Computed values

r²SCAN+rVV10 predicts that K2Hf3Se3S3 in Cm has an average volume per atom of 24.9 Å3/atom. r2SCAN meta-GGA gives LiZr3P4 in No. 221 an average volume per atom of 18.4 Å3/atom. r2SCAN meta-GGA predicts that osmium diphosphide in No. 11 (spin polarization neglected) has an average volume per atom of 16.1 Å3/atom. Experimentally, OsP2 (Pnnm) has a volume of 14.64 Å³/atom (diffraction). r2SCAN meta-GGA predicts that CsHfF5 in No. 12 has an average volume per atom of 18.2 Å3/atom.